First-principles data

Y2LiNaSe4 (Cm), cell parameters taken from NaLiY2S4 | DFT (LDA) | direction-averaged hole mass m_h (harmonic mean): 0.359 m₀
low quartz (silicon(IV) oxide) | rigid-ion Morse (force field) (remark: doubtful: the cell is unstable against strain in DFT) | Voigt–Reuss–Hill shear modulus: 40.72 GPa | E_Hill: 90.03 GPa | elastic constant C11: 86.55 GPa | elastic constant C12: 8.82 GPa | elastic constant C13: 11.80 GPa | elastic constant C33: 106.4 GPa [experiment: shear modulus = 44.3 GPa (295 K, Voigt-Reuss-Hill average of measured elastic constants), Young's modulus = 76 GPa (quartz, single crystal, whisker, along whisker axis), C11 = 86.7 GPa (quartz, trigonal, single crystal), C12 = 6.99 GPa (alpha quartz, single crystal), C13 = 11.8 GPa (at 303 K, by resonant ultrasound spectroscopy, on single crystals), C33 = 107.2 GPa (alpha quartz, single crystal)]
MgCdZnS3 (P3m1) | DFT-PBEsol | lattice constant a: 3.678 Å | lattice constant c: 9.039 Å | ρ: 4.678 g/cc | nearest-neighbor distance averaged over all atoms: 2.576 Å
InScN2 (R-3m), ε_[0001] = +1.5%, uniaxial | DFT-PBEsol | electron band mass: 0.63 m₀
AlSc4N5 (R-3m) | DFT (LDA) (remark: doubtful: the gap is so narrow that the bands may be crossed or inverted) | computed energy gap: 0.04 eV
rock-salt lithium chloride (Fm-3m), (110) in-plane biaxial strain of +4.5% | DFT-PBE | computed direct band gap: 5.962 eV [experiment: unstrained LiCl (NaCl structure, Fm-3m): band gap = 9.4 eV]
Ga2PdLi (Fm-3m) | DFT-PBEsol (remark: without LO-TO splitting) | ω_max(Γ): 366 1/cm
Mo4S7Se (Cm), ε_[010] = +0.5%, uniaxial | PBE+D3(BJ) | energy difference ΔE with respect to the unstrained lattice: 0.230 meV atom⁻¹ | uniaxial stress σ (positive in tension): 1.031 GPa